First-principles data

Q: What does r²SCAN give for Ba2CdTe2F2 [P-4m2] (same cell size and shape as Ba2ZnTe2F2) (remark: without LO-TO splitting)?
A: The highest phonon wavenumber at q = 0 (without LO–TO splitting) is 270 cm⁻¹.

Task: estimate the GGA-PBEsol result for barium hexafluorostannate (BaSnF6) [R-3m] (remark: without LO-TO splitting).
Answer: highest phonon wavenumber at q = 0 (without LO–TO splitting) 565 cm⁻¹

Q: What does r²SCAN give for Zn5MgS6 [C2/m] (remark: without LO-TO splitting)?
A: The highest phonon wavenumber at q = 0 (without LO–TO splitting) is 310 cm⁻¹.

Q: What does GGA-PBEsol give for Ba2Sr2Pd [P4/mmm] (remark: without LO-TO splitting)?
A: The highest phonon wavenumber at q = 0 (without LO–TO splitting) is 127 cm⁻¹.

Q: What does GGA-PBEsol give for scandium fluoride (ScF3) [Pm-3m] (remark: without LO-TO splitting)?
A: The highest phonon wavenumber at q = 0 (without LO–TO splitting) is 451 cm⁻¹.
When ScF3 (Pm-3m) is measured, the highest zone-centre phonon is 520 cm⁻¹ (powder, infrared absorption band).

Q: What does MACE-MPA-0 (machine-learned potential) give for NiCuAg3 [Cm] (at 8 GPa) (remark: without LO-TO splitting)?
A: The highest phonon wavenumber at q = 0 (without LO–TO splitting) is 206 cm⁻¹.

Q: What does PET-MAD-S 1.6 (machine-learned potential) give for Zr2Ti3VO2 [Imm2] (-3.6% uniaxial strain along [010]) (remark: without LO-TO splitting)?
A: The highest phonon wavenumber at q = 0 (without LO–TO splitting) is 533 cm⁻¹.

Q: What does EAM (force field) give for TaPd [P4/nmm] (remark: doubtful: it relaxed to a cell whose proportions differ from the given one's by over 8%; without LO-TO splitting)?
A: The highest phonon wavenumber at q = 0 (without LO–TO splitting) is 163 cm⁻¹.

Q: What does GGA-PBEsol give for TiW2CN2 [Cm] (remark: without LO-TO splitting)?
A: The highest phonon wavenumber at q = 0 (without LO–TO splitting) is 719 cm⁻¹.

Task: estimate the HSE result for Sc2PBi [P6_3/mmc] (at 1.5 GPa) (remark: without LO-TO splitting).
Answer: highest phonon wavenumber at q = 0 (without LO–TO splitting) 299 cm⁻¹

Task: estimate the MACE-MPA-0 (machine-learned potential) result for La2PtCu [Amm2] (-3.6% biaxial strain in the (100) plane) (remark: without LO-TO splitting).
Answer: highest phonon wavenumber at q = 0 (without LO–TO splitting) 129 cm⁻¹

Q: What does GGA-PBEsol give for Ga2AlP2As [Imm2] (+2% biaxial strain in the (010) plane) (remark: without LO-TO splitting)?
A: The highest phonon wavenumber at q = 0 (without LO–TO splitting) is 417 cm⁻¹.